Calculated properties

- AuGa2 (Fm-3m, cubic), +1.5% biaxial strain in the (001) plane: PBEsol computed E_gap 0.0 eV; vs observed: unstrained AuGa2 (CaF2 type, Fm-3m): band gap = 0 eV (a metal, no gap)
- TiWN (I41md): PBE electronic density of states near the Fermi level (within about 0.2 eV) 0.564 states/eV per atom
- TiSi2C3 (I-4m2): GLLB-SC computed E_gap 1.7 eV
- Au2CuAl (I-4m2): EAM (force field) (remark: doubtful: it relaxed to a cell whose proportions differ from the given one's by over 8%) shear modulus (VRH average) 36.39 GPa, E_Hill 99.88 GPa, elastic stiffness constant C11 156.8 GPa, elastic stiffness constant C12 115.7 GPa, elastic stiffness constant C13 116.8 GPa, elastic stiffness constant C33 162.8 GPa
- antiperovskite potassium auride oxide: WC computed E_gap 0.5 eV
- TiNbN (P3m1, trigonal): PBE electronic density of states near the Fermi level (within about 0.2 eV) 0.307 states/eV per atom, mean Fermi speed 2.885 10⁵ m/s
- δ-AuSn (P63/mmc), at 4 GPa: PBE+D3(BJ) electronic density of states near the Fermi level (within about 0.2 eV) 0.322 states/eV per atom, mean Fermi speed 11.52 10⁵ m/s
- wurtzite CdSe (P63mc): PBE computed E_gap 0.7 eV; vs observed: band gap = 1.7 eV (hexagonal)
- ordered BeTe0.75Se0.25 (P-43m, cubic): PBEsol highest zone-center phonon frequency of the computed cell 563.4 cm-1, mixing energy relative to BeTe and BeSe in the F-43m structure 25.41 meV atom⁻¹
- cubic tin monotelluride: PBEsol volume 31 Å³/atom; vs observed: volume = 31.55 Å³/atom (diffraction)
- ordered Cs0.75K0.25F (Pm-3m, cubic): PBE0@PBE computed E_gap 8.0 eV
- ordered Mg0.75Zn0.25O (Pm-3m, cubic): PBEsol highest zone-center phonon frequency of the computed cell 513.2 cm-1, mixing energy relative to MgO and ZnO in the Fm-3m structure -5.611 meV atom⁻¹
- magnesium arsenide (C2/m, monoclinic): PET-OMAD-S (machine-learned potential) bulk elastic modulus 54 GPa
- Rb2Te (Fm-3m), on the lattice of Rb2Se: PBE0@PBE computed lowest direct band-gap energy E_dir 4.220 eV
- thallium bismuth sulfide (R-3m, rhombohedral): optB88-vdW volume 28 Å³/atom; vs observed: volume = 26.59 Å³/atom (295 K, diffraction)
- hexagonal lanthanum(III) bromide: PBEsol elastic stiffness constant C33 58.60 GPa, elastic stiffness constant C44 24.65 GPa, isotropic Poisson ratio (VRH) 0.279, longitudinal wave velocity of the polycrystalline aggregate 3.205 km/s, transverse acoustic velocity v_T in polycrystalline form 1.776 km/s, Debye temperature from elastic constants 189.1 K
- NbSiC2 (P-4m2, tetragonal): PBEsol (remark: without LO-TO splitting) highest phonon wavenumber at q = 0 (without LO–TO splitting) 786 cm-1
- NaNCO (R3m, rhombohedral), -1% biaxial strain in the (0001) plane: r2SCAN hole eff. mass (directional harmonic avg.) 2.276 m_e, strain energy E_s 0.577 meV atom⁻¹, half-trace of the in-plane stress tensor (compression negative) -0.467 GPa
- TaMo2CN2 (P3m1, trigonal): PET-MAD-S 1.6 (machine-learned potential) volume 10 Å³/atom
- zirconium (Fm-3m, cubic): EAM (force field) bulk elastic modulus 91 GPa; vs observed: Zr (P63/mmc): bulk modulus = 91 GPa (polycrystal, crystal bar)
- Mg3Sb2 (P-3m1): GW (G0W0@PBE) computed E_gap 0.5 eV; vs observed: band gap = 0.8 eV
- VMoSi (F-43m, cubic), on the lattice of VCoSi: PBEsol magnetic moment 0.3 μB/atom
- zinc germanium nitride (R-3m, rhombohedral), -1% biaxial strain in the (0001) plane: PBEsol perpendicular strain ε_⊥ along the (0001) normal 0.451 %
- 2H-silicon carbide (P63mc, hexagonal), +3% biaxial strain in the (0001) plane: PBEsol elastic stiffness constant C33 489.2 GPa, elastic stiffness constant C44 148.6 GPa, strain energy E_s 32.35 meV atom⁻¹, half-trace of the in-plane stress tensor (compression negative) 15.94 GPa, isotropic Poisson ratio (VRH) 0.131, longitudinal wave velocity of the polycrystalline aggregate 11.59 km/s; vs observed: unstrained SiC (phase not stated): Poisson's ratio = 0.19 (bulk value), longitudinal speed of sound = 12099 m/s (ceramic)
- ordered AlP0.5Sb0.5 (P-4m2, tetragonal): PBE+D3 electron effective mass 0.20 m_e
- lithium fluoride (Fm-3m, cubic): PBEsol shear modulus (VRH average) 52.39 GPa, E_Hill 126.8 GPa, elastic stiffness constant C11 127.2 GPa, elastic stiffness constant C12 45.67 GPa, elastic stiffness constant C44 61.99 GPa, isotropic Poisson ratio (VRH) 0.210; vs observed: shear modulus = 48.82 GPa (NaCl structure, polycrystal, 298 K, Voigt-Reuss-Hill average of single-crystal constants, from single-crystal elastic constants), Young's modulus = 110 GPa, C11 = 111.2 GPa (300 K), C12 = 43.3 GPa (rock-salt), C44 = 63.64 GPa (NaCl type, single crystal, 298 K), Poisson's ratio = 0.22 (rocksalt, single crystal)
- Ca2NCl (R-3m): PBEsol elastic stiffness constant C33 112.9 GPa, elastic stiffness constant C44 35.67 GPa, isotropic Poisson ratio (VRH) 0.232, longitudinal wave velocity of the polycrystalline aggregate 6.428 km/s, transverse acoustic velocity v_T in polycrystalline form 3.799 km/s, Debye temperature from elastic constants 474.1 K
- ZnTe (F-43m), at 2 GPa: PBE+U computed lowest direct band-gap energy E_dir 1.534 eV; vs observed: ZnTe (zinc blende, F-43m) at ambient pressure: band gap = 2.25 eV
- 2H-SnS2 (P-3m1), -0.75% biaxial strain in the (0001) plane: PBE+D3(BJ) (remark: doubtful: the cell may not be fully relaxed) c lattice constant 5.833 Å, crystallographic density D_x 4.535 g/cm3, perpendicular strain ε_⊥ along the (0001) normal 0.887 %; vs observed: unstrained SnS2 (1T layered, P-3m1): a = 3.65, c = 5.9 Å; unstrained SnS2 (hexagonal, P-3m1): density = 4.5 g/cm³
- cesium silver antimony chloride double perovskite: r2SCAN formation energy from the elements -1.5 eV/atom
- diamond cubic tin, +4.5% biaxial strain in the (001) plane: r2SCAN electronic density of states near the Fermi level (within about 0.2 eV) 0.069 states/eV per atom, strain energy E_s 27.39 meV atom⁻¹, half-trace of the in-plane stress tensor (compression negative) 2.556 GPa
- MgZn2Se3 (I-4m2, tetragonal): MS2 computed E_gap 2.1 eV